First-principles data

HfTiMo2C4 [C2/m, #12], -3% uniaxial strain parallel to [010]; DFT-r2SCAN; longest C–neighbour distance in the first coordination sphere: 2.357 angstrom; average strain perpendicular to the loading direction: 0.714 %
Pb2ScTaO6 [Pmm2, #25]; DFT-PBEsol (remark: doubtful); direction-averaged hole mass m_h (harmonic mean): 0.532 m0
SnGeSi2O8 [Imm2, #44], -2% (010) biaxial strain; DFT-r2SCAN; calculated smallest valence-to-conduction band gap at the same k-point: 4.016 eV
Sn4SSeTe2 [Pm, #6]; PW91; calculated smallest valence-to-conduction band gap at the same k-point: 0.822 eV
PbGe3 [Cm, #8], keeping the SnGe3 lattice; DFT-PBEsol; density of electronic states g(E) within roughly 0.4 eV on either side of the Fermi level: 0.143 states/eV per atom
K2NiF4 [I4/mmm]; vdW-DF-cx (remark: not the ground state); maximum site-projected spin moment: 1.682 μ_B [experimental value: ordered moment = 2 μB (K2NiF4 type, for Ni)]
rutile TaO2 [P42/mnm, #136]; DFT-PBE; density of electronic states g(E) within roughly 0.2 eV on either side of the Fermi level: 0.394 states/eV per atom
CdF2 [P42/mnm], +2.4% biaxial strain in the (001) plane, other dimensions held; DFT-PBE; average electron effective mass: 0.43 m0 [experimental value: unstrained CdF2 (Fm-3m): electron mass = 0.4 m_e]
BBiO4 [I-4]; AM05; K_0: 33 GPa
MoSi3C4 [P3m1]; GFN1-xTB (tight binding); K_0: 164 GPa
tetragonal LaVO4; PET-OMat-S (machine-learned potential); average volume per atom: 16 Å3/atom [experimental value: LaVO4 (P21/c): volume = 13.91 Å³/atom (diffraction)]
Pb2SSe [R-3m, #166], +4.5% uniaxial strain parallel to [0001]; DFT-PBE; average volume per atom: 29 Å3/atom
Mn3BPO7 [Cm]; PBE+U; cell parameter a: 10.20 angstrom; lattice parameter b: 13.21 angstrom; unit cell dimension c: 5.081 angstrom; conventional unit cell angle β: 119.8 deg
CdI2-type HfSe2; DFT (LDA); average volume per atom: 23 Å3/atom
kagome LuMn6Sn6 [P6/mmm, #191], -1% (0001) biaxial strain; WC; net magnetization: 1.0 μB per atom
GeS, two-dimensional (2D) nanosheet, in-plane ε_xx = ε_yy = +1.2%; DFT-r2SCAN; VBM depth below vacuum: 5.4 eV
GeSiO4 [P-3m1, #164]; SevenNet-0 (machine-learned potential); average volume per atom: 19 Å3/atom
WTiO4 [Cmmm, #65]; DFT-PBEsol; heat of formation: -2.5 eV/atom
CuSnO2 [P4/nmm]; PBE+D3(BJ); heat of formation: -0.9 eV/atom
rutile SnO2 [P42/mnm, #136], +0.8% (001) biaxial strain; HSE06@PBE; calculated E_gap: 2.8 eV [experimental value: unstrained SnO2 (P42/mnm): band gap = 3.6 eV (300 K, optical)]
Ni2SeS [P-6m2, #187], +2% uniaxial strain parallel to [1-100]; SevenNet-l3i5 (machine-learned potential); average volume per atom: 14 Å3/atom
Cs2ClI [R-3m]; DFT (LDA) (remark: without LO-TO splitting); highest phonon wavenumber at q = 0 (without LO–TO splitting): 115 cm⁻¹
FeCo2Pt [P2/m, #10]; EAM (force field); K_0: 183 GPa
Mg2SnSiP4 [C2]; MACE-MPA-0 (machine-learned potential); Hill-averaged shear modulus G_H: 27.44 GPa; Young's modulus (Voigt–Reuss–Hill average): 73.60 GPa; polycrystalline Poisson's ratio ν (Hill average): 0.341; polycrystalline longitudinal sound velocity: 6.296 km/s; transverse wave speed c_T in a polycrystalline solid: 3.093 km/s; θ_D from elastic constants: 363.1 K
Pb5C3Ge2 [P3m1, #156]; SevenNet-l3i5 (machine-learned potential) (remark: without LO-TO splitting); highest phonon wavenumber at q = 0 (without LO–TO splitting): 516 cm⁻¹
27R-SiC, +1.5% uniaxial strain parallel to [0001]; MACE-MPA-0 (machine-learned potential); average volume per atom: 11 Å3/atom [experimental value: unstrained SiC (27-layer polytype, R3m): volume = 10.34 Å³/atom (diffraction)]
SnTiN2 [Ima2, #46]; DFT-PBEsol; average volume per atom: 15 Å3/atom
AgAuCuSn [P3m1, #156]; AM05 (remark: doubtful); mean Fermi speed: 9.632 10⁵ m/s
ZrHf3O8 [P2/m, #10]; DFT-PBE (remark: without LO-TO splitting); highest phonon wavenumber at q = 0 (without LO–TO splitting): 762 cm⁻¹
LiBiO3 [R-3c], on the lattice of LiNbO3; revTPSS; calculated E_gap: 1.2 eV [experimental value: unstrained LiBiO3 (Pccn): optical gap = 1.8 eV (diffuse reflectance)]
NbW2MoS8 [Imm2, #44]; DFT-PBE (remark: doubtful: it includes the strain energy of another functional's geometry); heat of formation: -0.9 eV/atom
zinc-blende GaP [F-43m], -3% biaxial strain in the (001) plane, other dimensions held; HSE06@PBE; calculated smallest valence-to-conduction band gap at the same k-point: 2.952 eV [experimental value: unstrained GaP (F-43m): smallest direct gap = 2.78 eV (298 K, at zone centre)]